formula	space group	system	functional	remark	result	observed
ScAlSi	Cmcm	-	r²SCAN	-	lattice constant a 3.887 Å; lattice constant b 9.688 Å; lattice constant c 5.476 Å; density 3.222 g/cm³; mean distance to the nearest neighbour 2.640 Å	-
wurtzite BP	-	-	SOGGA11	-	volume 11 Å³ per atom	BP (F-43m): volume 11.68 Å³/atom (diffraction)
3R-LaCuO2	-	+2.4% biaxial strain in the (0001) plane	HSE06	-	strain normal to the (0001) plane -1.692 %	-
Ag2MgGeTe4	I-42m	on the lattice of K2MgGeTe4	r²SCAN	-	lowest optical phonon at the zone centre (negative if imaginary) -72.16 cm⁻¹	-
ordered Ge0.125Si0.875	P3m1	-0.5% biaxial strain in the (10-10) plane	r²SCAN	-	lattice constant c 12.66 Å; density 2.762 g/cm³; mean distance to the nearest neighbour 2.354 Å; shortest distance from Ge to its first shell of neighbours 2.368 Å; longest distance from Ge to its first shell of neighbours 2.402 Å; strain normal to the (10-10) plane 0.217 %	-
AuCd2Ga	R3m	-	AM05	-	energy of formation 0.0 eV per atom	-
ordered Ga0.6Al0.4As0.2Sb0.8	R3m	-2.4% uniaxial strain along [0001], other dimensions held	rev-vdW-DF2	-	density of states within about 0.2 eV of the Fermi level 0.049 states/eV per atom	-
SrCaAsI	R3m	-	LMBJ	-	hole mass (harmonic mean over directions) 0.880 m_e	-
In4NP3	R3m	-	r²SCAN	doubtful: the average over energy may be far from the value at the Fermi level itself, and can even change the other way	density of states within about 0.2 eV of the Fermi level 0.045 states/eV per atom	-
TiZn2	P-62m	-	r²SCAN	doubtful	resistivity at 300 K 46 μΩ cm	-
AlNbO4	F-43m	-	PET-OMAD-S (machine-learned potential)	-	bulk modulus 94 GPa	-
CuSn4	Ccce	-1% uniaxial strain along [010]	HISS	doubtful	energy relative to the unstrained cell 0.836 meV/atom	-